Crystal	Symmetry	Case	Theory	Remark	Theoretical E_gap [eV]	measured
Sb2SSe2	C2/m, #12	-	HSE06+D3(BJ)	-	1.0	Sb2SSe2 (alloy, Pnma): band gap = 1.25 eV (nanostructure, optical absorption)
Ca3BAsO3	P63/mmc	-	HSEsol	-	2.9	-
SnAg2H6	Fm-3m, #225	-	HSE06	-	0.0	-
ordered CdS0.25Se0.5Te0.25	P4/mmm, #123	-	r2SCAN	-	0.0	-
InGa2P2As	I-4m2	at 1.5 GPa	r2SCAN	-	1.3	-
IrHfCa	P4/nmm, #129	-	HSE03+SOC	-	0.0	-
Ti2ZrAl5	I4/mmm	-	LDA	-	0.0	-
trigonal BaSi2	-	at 1 GPa	HSE06	-	0.0	BaSi2 (Pnma) at ambient pressure: band gap = 1.24 eV (diffuse reflectance)
BaS3	Aea2, #41	-	DD-RSH-CAM	-	2.9	BaS3 (P-421m): band gap = 2.51 eV (nanostructure, diffuse reflectance)
ZrHgAg2STe3	Cm, #8	-	PBEsol	doubtful: the gap is so narrow that the bands may be crossed or inverted	0.1	-
CdI2-type HfSe2	-	-1.2% biaxial strain in the (0001) plane	r2SCAN+D3(BJ)+SOC	-	0.4	unstrained HfSe2 (CdI2-type layered hexagonal, P-3m1): band gap = 1.22 eV (single crystal, 300 K, optical absorption)
In8PAs7	R3m	-	PBE0	-	0.9	-
CuCaO2	C2/m, #12	on the lattice of CaAuO2	HSE06	-	1.3	unstrained CuCaO2 (P4/mmm): band gap = 1.5 eV
ordered YSc0.5In0.5N2	P4/mmm, #123	-0.5% biaxial strain in the (001) plane	HSE06	-	0.8	-
PNO	P32, #145	-	HSE06	-	7.2	-
La2RhPd	Amm2	-	HSE06	-	0.0	-
Mg2La2CuAgP4	Cm	-	HSE06	-	1.2	-
VSn2S6	R-3	on the lattice of ZrSn2S6	rVV10	-	0.0	-
Sn2GeSi7	R3m	-	r2SCAN	-	0.3	-
Fe3GaSi2	P6/mmm	-	HSE12	-	0.0	-
MgTe	R-3m, #166	-	DSH	-	3.4	MgTe (F-43m): band gap = 3.5 eV (quoted in the Experimental column of Table 1)
BAl4SbAs4	Imm2	at 6 GPa	PBEsol	-	0.8	-
TlPbRbBr6	P312, #149	+1.5% biaxial strain in the (11-20) plane	HSE06	-	2.2	-
MgZn4SSe4	R3m	-	PBEsol0	-	3.2	-
ordered ScAl0.5Ga0.5WO6	P-3, #147	-	HSE06	-	3.8	-
K2Na2Cd4BiAs3	I4mm	-	LDA	-	0.0	-
SrZn3Al4	P4/mmm	-	HSE06	-	0.0	-
Mg2Si	P4/nmm, #129	-	PBEsol	-	0.0	Mg2Si (antifluorite, Fm-3m): band gap = 0.77 eV (0 K)
ordered Sc0.5In0.25Ga0.25N	R3m, #160	+0.8% uniaxial strain along [0001]	SCAN+rVV10	-	1.3	-
ordered In0.5Al0.5P0.5As0.5	Pmm2, #25	on the lattice of InGaPAs	rVV10	-	0.6	-
ZrBr4	P2/c	-	B3PW91	-	4.4	-
WTa2SiC4	P3m1, #156	-0.8% biaxial strain in the (0001) plane	r2SCAN	-	0.0	-